Q: What does r²SCAN+rVV10 give for MgMnGeTe3 in Pmn2_1?
A: The formation energy is -0.5 eV per atom.

Task: estimate the r2SCAN result for CaFe2ScN3 in P2_1/m.
Answer: average volume per atom 12 Å³ per atom

Task: estimate the GW (G0W0@r²SCAN) result for BN in P6_3mc.
Answer: theoretical Eg 7.9 eV
In experiments on BN (h-BN, P63/mmc), the band gap is 6.1 eV.

Q: What does r2SCAN give for the hcp Fe(10-10) surface in P6_3/mmc?
A: The surface energy γ is 1.5 J m-2.
In experiments on Fe (Im-3m), the mean surface energy is 1.95 J/m².

Q: What does PBEsol give for LiMgGeNbO6 in R3?
A: The calculated density is 4.86 g/cc and the energy relative to the most stable decomposition products is 58 meV atom⁻¹.

Q: What does r2SCAN give for CaVO3F in Pcca?
A: The theoretical Eg is 1.9 eV.

Q: What does HSE06 give for HgNb2O6 in Pbcn?
A: The theoretical Eg is 4.3 eV.

Q: What does PBEsol give for the Fe4Be3Si(112) surface in I4/mcm?
A: The surface energy γ is 2.8 J m-2.

Q: What does r2SCAN give for Mg2InO4 in P1 (remark: the magnetic order is undecided)?
A: The magnetic moment is 0.0 μB per atom.

Task: estimate the r2SCAN result for PtTi2O6 in Pbcn.
Answer: formation energy -2.4 eV per atom

Task: estimate the r²SCAN+U+rVV10 result for FeZrF7 in P4_2/n (remark: the magnetic order is undecided).
Answer: maximum local magnetic moment 4.08 Bohr magnetons, saturation magnetization 0.00 T and lowest energy among non-FM spin configurations, referenced to FM -1 meV per magnetic atom

Task: estimate the r2SCAN result for Ti5NiN in C2/m.
Answer: formation energy -0.7 eV per atom

Q: What does r2SCAN give for FeAlB in Cmcm?
A: The shear elastic modulus is 108 GPa and the Young's modulus of elasticity is 269 GPa.

Task: estimate the r²SCAN+rVV10 result for CuAsF5 in C2/c.
Answer: theoretical Eg (direct) 2.00 eV

Q: What does r²SCAN+rVV10 give for Ag2S in Cmcm?
A: The formation energy is -0.1 eV per atom.
As measured, Ag2S (β, acanthite, P21/c) has a formation enthalpy of -7.6 kcal/mol, or -0.11 eV/atom.

Q: What does r²SCAN+rVV10 give for InWO in P-1?
A: The formation energy is -1.0 eV per atom.

Task: estimate the r2SCAN result for Cu2AuGe in Pmn2_1.
Answer: formation energy 0.1 eV per atom

Q: What does r2SCAN give for CsRe4O12 in Im-3m?
A: The calculated density is 7.97 g/cc, the energy relative to the most stable decomposition products is 196 meV atom⁻¹, the E_coh per atom is 5.47 eV per atom and the density of states at the Fermi level is 0.27 per eV per atom.

Q: What does r2SCAN give for Ru2IrO5 in Pmn2_1?
A: The energy relative to the most stable decomposition products is 54 meV atom⁻¹, the E_coh per atom is 5.26 eV per atom and the density of states at the Fermi level is 0.47 per eV per atom.

Q: What does r2SCAN give for the Pd2CuHg(101) surface in P4/mmm?
A: The work function φ is 4.5 eV.

Task: estimate the PBEsol+DMFT at 600 K result for Ti2O3 in Immm (double counting: following, bands: pbesol, kelvin: 600).
Answer: magnetic-ion share of the DMFT DOS at the gap edge where that share is smaller (0 if gapless or if a wide band sets the gap) 0.00 %

Task: estimate the a Pourbaix diagram (r²SCAN, with tabulated energies of ions and oxides) result for CoS2 in Pa-3.
Answer: worst-case fractional loss of atoms except O and H by dissolution or volatilisation at pH 0 for potentials from −0.2 to 0.2 V 100 %, V(O-containing solid products)/V(parent) at maximum ΔG_pbx over −0.2 to 0.2 V, pH 0 0.00 and largest thermodynamic driving force for aqueous decomposition at pH 0 over the −0.2 to 0.2 V potential window 0.38 eV per atom

Task: estimate the r2SCAN result for InZr2SiN5 in Pnma.
Answer: formation energy -1.2 eV per atom

Task: estimate the r²SCAN+U result for CoPdTiO6 in P312.
Answer: average volume per atom 10 Å³ per atom

Task: estimate the r²SCAN+rVV10 result for HfTaMoSe6 in P3.
Answer: formation energy -1.0 eV per atom

Q: What does r2SCAN give for In2SiO3 in I-42m?
A: The average volume per atom is 16 Å³ per atom.

Task: estimate the r2SCAN result for LaF in P-3m1 (spin-restricted).
Answer: calculated density 5.19 g/cc, E_coh per atom 5.08 eV per atom and density of states at the Fermi level 0.394 per eV per atom

Q: What does HSE06 give for ZnO in Cmcm?
A: The theoretical Eg (direct) is 2.83 eV.
In experiments on ZnO (P63mc), the band gap is 3.37 eV (powder, 10 K, photoluminescence).

Q: What does r2SCAN give for NaAuHfO3 in Cm?
A: The average volume per atom is 14 Å³ per atom.

Q: What does r²SCAN+U give for Mn13O16(PO4)2 in I2_12_12_1?
A: The theoretical Eg is 0.3 eV.

Q: What does r2SCAN give for the W2GeSi3(111) surface in Pmma?
A: The surface energy γ is 2.0 J m-2.

Task: estimate the r²SCAN+rVV10 result for Sr2SnGe in Amm2.
Answer: average volume per atom 31 Å³ per atom